Calculated properties

Q: What does PBE+D3(BJ) give for TaSe2 in R-3m?
A: The resistivity times mean free path, ρλ (in the basal plane) is 10.61 10⁻¹⁶ Ω m² and the resistivity times mean free path, ρλ (along c) is 39.89 10⁻¹⁶ Ω m².

Task: estimate the MACE-MPA-0 (machine-learned potential) result for B4N3P in Pmm2 (remark: doubtful: it includes the strain energy of another functional's geometry).
Answer: formation energy -0.6 eV per atom

Task: estimate the DFT (PBE) result for ordered Pt2Ge0.5Si0.5 in C2/m.
Answer: formation energy -0.4 eV per atom

Task: estimate the DFT (PBE) result for ordered Sn0.5Ge0.5 in Pmma (at 6 GPa) (remark: doubtful).
Answer: density of states within about 0.2 eV of the Fermi level 0.061 states/eV per atom

Q: What does DFT (PBEsol) give for PtSn4 in Ccce?
A: The density of states within about 0.2 eV of the Fermi level is 0.315 states/eV per atom.

Task: estimate the r2SCAN+SOC result for ordered Cs0.5Li1.5S in P-3m1 (+1% biaxial strain in the (0001) plane).
Answer: hole mass (harmonic mean over directions) 2.802 m_e

When unstrained Sn2Fe (I4/mcm) is measured, the volume is 18.92 Å³/atom (295 K, diffraction).
Task: estimate the DFT (PBE) result for Sn2Fe in Fmmm (+2% uniaxial strain along [001]).
Answer: volume 19 Å³ per atom

Task: estimate the DFT (PBE) result for Pb2LaNaO6 in Amm2.
Answer: formation energy -1.4 eV per atom